Computed values

r2SCAN meta-GGA gives Ag5F2H3 (space group C2/m) a volume per atom of 12 A^3/atom.

HSE06 hybrid DFT gives Ca2N2S (space group C2/c) a volume per atom of 18 A^3/atom.

PET-OMAD-S (machine-learned potential) predicts that BeO2 (beryllium peroxide) (space group Pa-3) (-1% biaxial strain in the (001) plane) has a volume per atom of 6 A^3/atom.

PET-OMAD-S+D3(BJ) (machine-learned potential) predicts that Cl3F (space group Cmc21) has a volume per atom of 23 A^3/atom.

r2SCAN+rVV10 predicts that HfSe3TeZr (space group P3m1) (+2% biaxial strain in the (0001) plane) has a volume per atom of 28 A^3/atom.

DFT (PBEsol) predicts that CrP (chromium phosphide) (space group Cmcm) has a volume per atom of 11 A^3/atom. Experimentally, CrP (Pnma) has a volume of 12.47 Å³/atom (diffraction).

AM05 predicts that FeB (iron monoboride) (space group Cmcm) (+2.4% biaxial strain in the (001) plane) has a volume per atom of 8 A^3/atom. As measured, unstrained FeB (Pnma) has a volume of 8.23 Å³/atom (300 K, diffraction).

PET-MAD-S 1.6+D3(BJ) (machine-learned potential) gives AlKS4Zn2 (space group I-42m) a volume per atom of 22 A^3/atom.

PBEsol+U predicts that 2H delafossite CuO2Y (+0.8% uniaxial strain along [0001]) has a volume per atom of 15 A^3/atom.

SevenNet-0+D3(BJ) (machine-learned potential) gives Br2I2Sn (space group C2/c) (at 3 GPa) a volume per atom of 33 A^3/atom.

PET-OMat-S (machine-learned potential) gives L12 GeNi3 a volume per atom of 11 A^3/atom.

DFT (PBEsol) gives Fe3Cu (space group I4/mmm) a volume per atom of 11 A^3/atom.

rVV10 predicts that HfZr2SSe5 (space group P3m1) has a volume per atom of 25 A^3/atom.

DFT-LDA predicts that Na3TeF (space group Pm-3m) (+3.6% uniaxial strain along [111]) has a volume per atom of 19 A^3/atom.

PET-OMat-S (machine-learned potential) gives PtRuW (space group P4/nmm) a volume per atom of 15 A^3/atom.

PET-OMAD-S+D3(BJ) (machine-learned potential) gives rock-salt BaTe (space group Fm-3m) (at 1 GPa) a volume per atom of 39 A^3/atom. In the lab, BaTe (Fm-3m) at ambient pressure shows a volume of 42.62 Å³/atom (diffraction).